crystal, symmetry, system, observed, functional, remark, result
barium yttrium oxide, "Pnma, No. 62", at a temperature of 300 K, "thermal conductivity 3.9 W/(m K) (polycrystal, 88% dense, 298 K, laser flash with Neumann-Kopp heat capacity)", r²SCAN, -, lattice heat conductivity 5.3 W/m·K; lattice thermal conductivity without isotope scattering 5.3 W/m·K; lattice thermal conductivity at a crystallite size of 100 nm 3.7 W/m·K; phononic thermal diffusivity 2.3 mm²/s; isochoric heat capacity per unit volume 2.26 MJ/(m³ K); mode-heat-capacity-weighted average anharmonic linewidth as a percentage of frequency 2.1
BaLaON, Pca21, at 600 K, -, r²SCAN, -, lattice heat conductivity 2.8 W/m·K; lattice thermal conductivity without isotope scattering 2.8 W/m·K; lattice thermal conductivity at a crystallite size of 100 nm 2.3 W/m·K; phononic thermal diffusivity 1.6 mm²/s; isochoric heat capacity per unit volume 1.72 MJ/(m³ K); mode-heat-capacity-weighted average anharmonic linewidth as a percentage of frequency 7.3
YMoN3, C2/c, at 300 K, -, r²SCAN, -, lattice heat conductivity 6.0 W/m·K; lattice thermal conductivity without isotope scattering 6.0 W/m·K; lattice thermal conductivity at a crystallite size of 100 nm 4.3 W/m·K; phononic thermal diffusivity 2.9 mm²/s; isochoric heat capacity per unit volume 2.05 MJ/(m³ K); mode-heat-capacity-weighted average anharmonic linewidth as a percentage of frequency 1.9
ScK3P2, "Ibam, No. 72", at a temperature of 300 K, -, r2SCAN+rVV10, -, κL along a 1.1 W/m·K; lattice thermal conductivity along the b axis 1.3 W/m·K; c-axis lattice thermal conductivity 1.9 W/m·K
SrBaS2, "R-3m, No. 166", at a temperature of 300 K, -, r2SCAN+rVV10, -, lattice heat conductivity 6.0 W/m·K; lattice thermal conductivity without isotope scattering 6.1 W/m·K; lattice thermal conductivity at a crystallite size of 100 nm 3.6 W/m·K; phononic thermal diffusivity 4.6 mm²/s; isochoric heat capacity per unit volume 1.32 MJ/(m³ K); mode-heat-capacity-weighted average anharmonic linewidth as a percentage of frequency 1.6
manganese(II) metaphosphate, "C2/c, No. 15", at a temperature of 600 K, -, r2SCAN+U, -, κL along a 1.6 W/m·K; lattice thermal conductivity along the b axis 1.4 W/m·K; c-axis lattice thermal conductivity 4.3 W/m·K
SnFe2LaO6, "P1, No. 1", at a temperature of 300 K, -, r2SCAN+U, -, κL along a 4.8 W/m·K; lattice thermal conductivity along the b axis 4.5 W/m·K; c-axis lattice thermal conductivity 4.1 W/m·K
AlScLa2S6, "P21/c, No. 14", at a temperature of 300 K, -, r²SCAN, -, κL along a 2.1 W/m·K; lattice thermal conductivity along the b axis 2.3 W/m·K; c-axis lattice thermal conductivity 2.5 W/m·K
MgK4Br6, "R-3c, No. 167", at a temperature of 300 K, -, r2SCAN+rVV10, -, κL along a 0.45 W/m·K; lattice thermal conductivity along the b axis 0.45 W/m·K; c-axis lattice thermal conductivity 0.62 W/m·K
MgEu2Si2O7, "P-421m, No. 113", at a temperature of 300 K, -, r²SCAN, -, κL along a 2.3 W/m·K; lattice thermal conductivity along the b axis 2.3 W/m·K; c-axis lattice thermal conductivity 1.6 W/m·K
6H-CdI2, P3m1, at 300 K, -, r2SCAN+rVV10, -, lattice heat conductivity 1.0 W/m·K; lattice thermal conductivity without isotope scattering 1.0 W/m·K; lattice thermal conductivity at a crystallite size of 100 nm 0.83 W/m·K; phononic thermal diffusivity 0.87 mm²/s; isochoric heat capacity per unit volume 1.14 MJ/(m³ K); mode-heat-capacity-weighted average anharmonic linewidth as a percentage of frequency 6.3
Ca5SnS6, C2/m, at 600 K, -, r²SCAN, -, lattice heat conductivity 2.4 W/m·K; lattice thermal conductivity without isotope scattering 2.4 W/m·K; lattice thermal conductivity at a crystallite size of 100 nm 1.9 W/m·K; phononic thermal diffusivity 1.4 mm²/s; isochoric heat capacity per unit volume 1.73 MJ/(m³ K); mode-heat-capacity-weighted average anharmonic linewidth as a percentage of frequency 4.3
Hg2MgS3, "Imm2, No. 44", at a temperature of 300 K, -, r2SCAN+rVV10, -, κL along a 1.6 W/m·K; lattice thermal conductivity along the b axis 0.48 W/m·K; c-axis lattice thermal conductivity 0.67 W/m·K
Cr4AlMnS8, "F-43m, No. 216", at a temperature of 300 K, -, r²SCAN, "metallic, and in good metals electrons carry most of the heat; the lattice part leaves out scattering by electrons, so may be too high", lattice heat conductivity 9.6 W/m·K; lattice thermal conductivity without isotope scattering 9.7 W/m·K; lattice thermal conductivity at a crystallite size of 100 nm 4.7 W/m·K; phononic thermal diffusivity 4.8 mm²/s; isochoric heat capacity per unit volume 2.02 MJ/(m³ K); mode-heat-capacity-weighted average anharmonic linewidth as a percentage of frequency 0.80
Ga4B6O15, "R3, No. 146", at a temperature of 300 K, -, r²SCAN, -, κL along a 5.1 W/m·K; lattice thermal conductivity along the b axis 5.1 W/m·K; c-axis lattice thermal conductivity 12 W/m·K
Ag3Ho2CsTe5, "Cmcm, No. 63", at a temperature of 300 K, -, r2SCAN+rVV10, -, κL along a 0.94 W/m·K; lattice thermal conductivity along the b axis 0.56 W/m·K; c-axis lattice thermal conductivity 0.69 W/m·K
MnCa3N3, "Cmcm, No. 63", at a temperature of 300 K, -, r²SCAN, -, κL along a 6.3 W/m·K; lattice thermal conductivity along the b axis 7.4 W/m·K; c-axis lattice thermal conductivity 9.1 W/m·K
scheelite-type barium molybdate(VI), "I41/a, No. 88", at a temperature of 600 K, -, r²SCAN, -, lattice heat conductivity 1.4 W/m·K; lattice thermal conductivity without isotope scattering 1.4 W/m·K; lattice thermal conductivity at a crystallite size of 100 nm 1.3 W/m·K; phononic thermal diffusivity 0.62 mm²/s; isochoric heat capacity per unit volume 2.27 MJ/(m³ K); mode-heat-capacity-weighted average anharmonic linewidth as a percentage of frequency 5.4
MgCuLaS3, "P21/m, No. 11", at a temperature of 300 K, -, r²SCAN, -, κL along a 1.6 W/m·K; lattice thermal conductivity along the b axis 3.1 W/m·K; c-axis lattice thermal conductivity 2.3 W/m·K
Pd3Na2O4, "Immm, No. 71", at a temperature of 600 K, -, r²SCAN, -, κL along a 14 W/m·K; lattice thermal conductivity along the b axis 9.8 W/m·K; c-axis lattice thermal conductivity 2.4 W/m·K
ZnMgS2, "P-4m2, No. 115", at a temperature of 300 K, -, r²SCAN, -, lattice heat conductivity 18 W/m·K; lattice thermal conductivity without isotope scattering 19 W/m·K; lattice thermal conductivity at a crystallite size of 100 nm 8.7 W/m·K; phononic thermal diffusivity 10 mm²/s; isochoric heat capacity per unit volume 1.75 MJ/(m³ K); mode-heat-capacity-weighted average anharmonic linewidth as a percentage of frequency 0.96
AgSbS, "Pnma, No. 62", at a temperature of 300 K, -, r2SCAN+rVV10, -, lattice heat conductivity 0.56 W/m·K; lattice thermal conductivity without isotope scattering 0.56 W/m·K; lattice thermal conductivity at a crystallite size of 100 nm 0.52 W/m·K; phononic thermal diffusivity 0.38 mm²/s; isochoric heat capacity per unit volume 1.47 MJ/(m³ K); mode-heat-capacity-weighted average anharmonic linewidth as a percentage of frequency 7.6
Sr2LuNbO6, P21/c, at 600 K, -, r²SCAN, -, κL along a 1.8 W/m·K; lattice thermal conductivity along the b axis 1.7 W/m·K; c-axis lattice thermal conductivity 1.8 W/m·K
MnCeAsO, "P4/nmm, No. 129", at a temperature of 300 K, -, r²SCAN, -, lattice heat conductivity 8.3 W/m·K; lattice thermal conductivity without isotope scattering 8.3 W/m·K; lattice thermal conductivity at a crystallite size of 100 nm 5.3 W/m·K; phononic thermal diffusivity 4.1 mm²/s; isochoric heat capacity per unit volume 2.04 MJ/(m³ K); mode-heat-capacity-weighted average anharmonic linewidth as a percentage of frequency 1.5